Simulation summary

Calculations on EuSe2 (I4/mcm) with DFT-PBEsol yield a length of lattice vector a of 6.242 Å and a cell length c of 7.497 Å. As measured, EuSe2 (I4/mcm) has a = 6.396, c = 7.859 Å (tetragonal, single crystal, 273 K, single-crystal X-ray diffraction). Calculations on monoclinic europium phosphate with r2SCAN+rVV10 yield a length of lattice vector a of 6.342 Å, a lattice parameter b of 6.877 Å, a cell length c of 8.031 Å and an interaxial angle β of 126.56 °. In the lab, EuPO4 (P21/c) shows b = 6.864 Å (powder X-ray diffraction, on the paper's own axes).